How well do first-principles methods describe Pr3Co11B4 (P6/mmm)?

Lattice constant a
- calculated, PBE: 5.153 Å
- measured: 5.147 Å (Ce3Co11B4 type, 298 K)
- measured: 5.145 Å (Ce3Co11B4 type, 298 K)
- measured: 5.14 Å (diffraction)

Lattice constant c
- calculated, PBE: 9.717 Å
- measured: 9.763 Å (diffraction)
- measured: 9.784 Å (Ce3Co11B4 type, 298 K)
- measured: 9.785 Å (Ce3Co11B4 type, 298 K)

Volume
- calculated, r2SCAN: 12.36 Å³/atom
- calculated, PBE: 12.41 Å³/atom
- measured: 12.41 Å³/atom (diffraction)